Calculated properties

1. RhCu7 in P-6m2: PBEsol cell volume per atom 12.9 Å3/atom
2. AgF6KPt in P312, trigonal, +1% biaxial strain in the (0001) plane: PET-OMat-S (machine-learned potential) cell volume per atom 18.7 Å3/atom
3. NiAs-type AlAs in P63/mmc, -2% uniaxial strain along [0001]: HSE06 cell volume per atom 17.8 Å3/atom; vs lab value: unstrained AlAs (F-43m): volume 22.67 Å³/atom (diffraction)
4. HfCo2NiSi5 in P3m1, +0.8% uniaxial strain along [0001]: MACE-MPA-0 (machine-learned potential) cell volume per atom 14.2 Å3/atom
5. MgCu7S5Se3 in P3m1: PET-MAD-S 1.6 (machine-learned potential) cell volume per atom 18.9 Å3/atom
6. MnP-type AsMo: PBEsol cell volume per atom 15.9 Å3/atom
7. Na5O4PTe in P4/nmm, tetragonal: MACE-MPA-0 (machine-learned potential) cell volume per atom 19.3 Å3/atom
8. Cl2HgSSb2Se in Cm, monoclinic: PET-OMat-S (machine-learned potential) (remark: doubtful: it relaxed to a cell whose proportions differ from the given one's by over 8%) cell volume per atom 31.6 Å3/atom
9. CaO, +2.4% uniaxial strain along [110]: PET-OMAD-S (machine-learned potential) cell volume per atom 13.7 Å3/atom; vs lab value: unstrained CaO (Fm-3m): volume 13.95 Å³/atom (298 K, diffraction)
10. Fe3Pd3Pt2 in Pmmm: PBEsol cell volume per atom 13.7 Å3/atom
11. C14H4S12 in P-1, at 4 GPa: HSE06+D3 cell volume per atom 13.0 Å3/atom; vs lab value: C14H4S12 (P-1) at ambient pressure: volume 15.67 Å³/atom (292 K, diffraction)
12. GeN in Pnnm: PBEsol cell volume per atom 14.6 Å3/atom
13. MnCo2Ge in Fm-3m, -2% biaxial strain in the (111) plane: PBEsol cell volume per atom 11.0 Å3/atom
14. HfLiRh4Zn2 in P4/mmm, tetragonal: r2SCAN cell volume per atom 14.1 Å3/atom
15. NaIBr6 in P-1: r2SCAN cell volume per atom 40.0 Å3/atom
16. ordered Ga0.75Al0.25Se0.625S0.375 in P3m1, trigonal, at 2 GPa: rev-vdW-DF2 cell volume per atom 22.4 Å3/atom
17. LaCrCl2F4 in I4/mmm, spins alternating (101) planes: r2SCAN cell volume per atom 22.9 Å3/atom
18. Ta5W2 in R-3m, rhombohedral: PET-MAD-S 1.6 (machine-learned potential) cell volume per atom 17.4 Å3/atom
19. AlLa2Si2 in Immm, orthorhombic: r2SCAN+SOC cell volume per atom 23.6 Å3/atom
20. Hf2Si in P-62m: PBEsol cell volume per atom 18.5 Å3/atom
21. ClFYb in P4/nmm, tetragonal, at 6 GPa: SCAN cell volume per atom 14.5 Å3/atom
22. CCr2In in P63/mmc, hexagonal: r2SCAN (remark: doubtful: the run may have ended in a false, metastable or unconverged electronic or spin state) cell volume per atom 13.0 Å3/atom
23. Pt2NiCu5 in C2/m: PET-OMat-S (machine-learned potential) cell volume per atom 13.0 Å3/atom
24. AgNa2O2Tl in I4/mmm, tetragonal: PBEsol cell volume per atom 16.7 Å3/atom
25. NbRu4Al3 in P4/mmm: PBEsol cell volume per atom 13.8 Å3/atom
26. ZrTi3S8 in R-3m: HSE06+D3(BJ) cell volume per atom 19.4 Å3/atom
27. CCa2Fe2Sn2 in C2/m, monoclinic: PET-OMat-S (machine-learned potential) cell volume per atom 19.9 Å3/atom
28. CuNi2Sn in P4/mmm, tetragonal: SCAN+rVV10 cell volume per atom 12.7 Å3/atom; vs lab value: CuNi2Sn (Fm-3m): volume 13.05 Å³/atom (diffraction)
29. TlGaF6 in R-3, +3% biaxial strain in the (0001) plane: PBEsol cell volume per atom 14.2 Å3/atom
30. CuNi4Pt3 in I4/mmm, tetragonal, at 15 GPa: EAM (force field) cell volume per atom 11.3 Å3/atom
31. Hg4Mg2PbSe7 in R3m, rhombohedral, at 1 GPa: SG4 cell volume per atom 28.7 Å3/atom
32. AsPb in C2/m, monoclinic, -3% uniaxial strain along [001]: rev-vdW-DF2 cell volume per atom 30.1 Å3/atom